| compound | symmetry | system | lab value | functional | remark | result |
|---|---|---|---|---|---|---|
| WTaGeSi3 | P4mm | [100]–[001] shear strain: +4.5% | - | DFT (PBE) | - | density of states at the Fermi level 0.223 states/eV per atom |
| InNbC2 | P3m1 | P3m1 order with 25% unlike pairs | - | MACE-MPA-0 (machine-learned potential) | - | total energy with respect to the P63mc-ordered phase 19.11 meV/atom |
| Pt2PdNiSi4 | Pm | at p = 5 GPa | - | DFT (PBE) | - | density of electronic states g(E) within roughly 0.2 eV on either side of the Fermi level 0.287 states/eV per atom |
| InGaAlN3 | P3m1 | - | - | DFT (PBE) | - | Debye temperature derived from elastic moduli 545.7 K |
| Co9PtNi2 | P4/mmm | +3% (001) biaxial strain | - | DFT (PBEsol) | - | density of electronic states g(E) within roughly 0.4 eV on either side of the Fermi level 1.137 states/eV per atom; spin polarisation in the vicinity of the Fermi level -66.34 %; largest on-site spin moment 1.692 μ_B; mean in-plane stress (negative in compression) 7.044 GPa |
| NaCoF4 | Pbcn | - | - | PBE+U | - | net magnetic moment μ 0.00 Bohr magnetons per atom |
| HfZr2TiO8 | I-42m | - | - | DFT (PBEsol) | - | a-axis length 5.016 angstrom; cell parameter along the c axis 10.37 angstrom; density ρ 6.838 g/cm3; mean distance to the closest neighbouring atom 1.977 angstrom |
| diantimony tetroxide | I41/amd | - | SbO2 (Pna21): volume 12.83 Å³/atom (diffraction) | SevenNet-l3i5 (machine-learned potential) | - | volume 15.7 Å³/atom |
| Ta3Mo2 | Fmmm | - | - | AM05 | - | density of electronic states g(E) within roughly 0.2 eV on either side of the Fermi level 0.790 states/eV per atom |
| BaCaRu2O6 | Imm2 | - | - | MACE-MPA-0 (machine-learned potential) | without LO-TO splitting | maximum zone-center phonon frequency (no LO-TO splitting) 570 1/cm |
| fluorite-type titanium hydride | - | uniaxial [111] strain of +2.4% | - | DFT-LDA | - | lowest optical phonon frequency at Γ (imaginary shown as negative) 1116 1/cm |
| Hf3V2N5 | Immm | - | - | DFT (PBEsol) | - | ΔH_f -1.62 eV/atom |
| BaHg2As2 | I4/mmm | - | - | DFT (PBEsol) | without LO-TO splitting | maximum zone-center phonon frequency (no LO-TO splitting) 117 1/cm |
| Pb2ZrGeO6 | Amm2 | - | - | DFT (PBEsol) | without LO-TO splitting | maximum zone-center phonon frequency (no LO-TO splitting) 738 1/cm |
| Ga2Al5As7 | C2 | +3% (100) biaxial strain | - | DFT (PBEsol) | - | a-axis length 12.42 angstrom; b lattice parameter 5.851 angstrom; cell parameter along the c axis 9.264 angstrom; density ρ 3.995 g/cm3; mean distance to the closest neighbouring atom 2.481 angstrom; minimum first-shell coordination distance d_min of Ga 2.487 angstrom |
| Ti3Co2Al2 | C2/m | - | - | DFT (PBEsol) | - | volume 13.7 Å³/atom |
| Na2Se | P63/mmc | at 0.5 GPa | Na2Se (Fm-3m) at ambient pressure: volume 26.31 Å³/atom (diffraction) | DFT (PBE) | - | volume 22.9 Å³/atom |
| NaCr2S4 | P2/m | - | - | DFT (PBEsol) | - | theoretical VBM–CBM gap 0.00 eV |
| beryllium | P63/mmc | -0.8% (0001) biaxial strain | - | WC | - | density of electronic states g(E) within roughly 0.2 eV on either side of the Fermi level 0.056 states/eV per atom |
| Hg4Cr2As3I3 | Pm | ferromagnetic order | - | DFT-LDA | - | volume 29.0 Å³/atom |
| ZnHgSSe | P3m1 | at p = 1.5 GPa | - | r2SCAN meta-GGA | - | volume 23.8 Å³/atom |
| CuMnVF6 | P42nm | - | - | MACE-MPA-0 (machine-learned potential) | - | volume 13.3 Å³/atom |
| InBAlAs3 | Imm2 | - | - | PET-OMAD-S (machine-learned potential) | - | incompressibility 76 GPa |
| VReIr6 | P-6m2 | -0.75% biaxial strain in the (10-10) plane | - | DFT (PBE) | - | volume 14.2 Å³/atom |
| Li2TaNbO6 | R3 | +2% (0001) biaxial strain | - | DFT (PBEsol) | - | direction-averaged hole mass m_h (harmonic mean) 2.117 mₑ; elastic strain energy 5.090 meV/atom; mean in-plane stress (negative in compression) 4.198 GPa |
| CdMnS2 | Cm | uniaxial [100] strain of +1.6% | - | DFT (PBEsol) | - | maximum first-shell Cd–neighbour separation r_max 2.543 angstrom; mean lateral strain ε_lat -0.600 % |
| WMoTeSe3 | P1 | uniaxial [001] strain of +1% | - | r2SCAN+rVV10 | - | electron effective mass 0.63 mₑ |
| HgZrNSb | P3m1 | - | - | DFT (PBE) | - | ΔH_f 0.18 eV/atom |
| HfMoTe4 | Pmn21 | - | - | DFT-LDA | - | density of electronic states g(E) within roughly 0.4 eV on either side of the Fermi level 0.541 states/eV per atom |
| Zn4Te3S | P-43m | - | - | DFT (PBEsol) | doubtful | low-frequency dielectric constant 11.4 |
| CrSe2 | - | sheet, +4% uniaxial strain in its plane, at right angles to a shortest lattice vector | - | DFT-LDA | - | net magnetic moment μ 0.71 Bohr magnetons per atom |
| CdZnSSe | Pmm2 | +2% (010) biaxial strain | - | DFT (PBE) | - | maximum first-shell Se–neighbour separation r_max 2.679 angstrom; lattice strain perpendicular to the (010) planes -1.556 % |